| formula | symmetry | method | bulk modulus [GPa] | measured |
|---|---|---|---|---|
| Zr3BeB5 | R32 | r²SCAN | 220 | - |
| LiInS2 | I41/amd, No. 141 | r²SCAN | 53 | - |
| Sr6V5ReO18 | P4/mmm, No. 123 | r²SCAN | 191 | - |
| Ba2YAlO5 | P21/m | r²SCAN | 84 | - |
| Cs2CuVO4 | C2/m, No. 12 | r2SCAN+U | 18 | - |
| LiAg2AuSi2P4 | C2, No. 5 | r²SCAN | 85 | - |
| LaAl3Sn2O8 | Pn-3m | r²SCAN | 103 | - |
| InSnS2 | P4/mmm, No. 123 | r²SCAN | 61 | - |
| CoFe3Rh8O16 | Cm | r2SCAN+U | 197 | - |
| CuAu-I ordered InGaAs2 | P-4m2 | r²SCAN | 64 | - |
| FeBe4Al | F-43m | LDA | 170 | - |
| LaSn6Ru3IrTe6 | R-3 | PBEsol | 93 | - |
| Cs4SiTe4 | P-43n, No. 218 | r2SCAN+rVV10 | 15 | - |
| Na2PrAsSeS3 | P21 | r2SCAN+rVV10 | 31 | - |
| CdIn2GeN4 | I-4, No. 82 | r²SCAN | 151 | - |
| LiLuPt2Be8 | R3m, No. 160 | r²SCAN | 141 | - |
| Mg3AlHfTi3N8 | R-3m, No. 166 | PBEsol | 227 | - |
| epsilon-Cu3Sn | Pmmn | r²SCAN | 124 | bulk modulus = 113.8 GPa (ultrasonic pulse-echo) |
| MgCdO2 | R-3m, No. 166 | r²SCAN | 154 | - |
| Mo2Co | I4/mcm, No. 140 | PBEsol | 286 | - |
| ThPa3C4 | Cmmm, No. 65 | PBEsol | 168 | - |
| NaLiZnS2 | P3m1, No. 156 | r²SCAN | 46 | - |
| Si3C2S2 | P42/nmc, No. 137 | r2SCAN+D4 | 63 | - |
| GdV2O4 | Fddd | r2SCAN+U | 174 | - |
| KNb3O6F3 | C2, No. 5 | PBEsol | 144 | - |
| Sn2AsTe | R-3m, No. 166 | r²SCAN | 56 | - |
| LaCu2Al3 | P6/mmm, No. 191 | r²SCAN | 99 | - |
| MgTi2N3 | Fddd, No. 70 | r²SCAN | 247 | - |
| BiMgCdAlTe2 | P3m1 | r2SCAN+rVV10 | 42 | - |
| KCo2As2 | I4/mmm, No. 139 | r²SCAN | 54 | - |
| HfNbONS2 | R3m, No. 160 | r2SCAN+rVV10 | 62 | - |
| Cs2CrTe2 | Ibam | r²SCAN | 15 | - |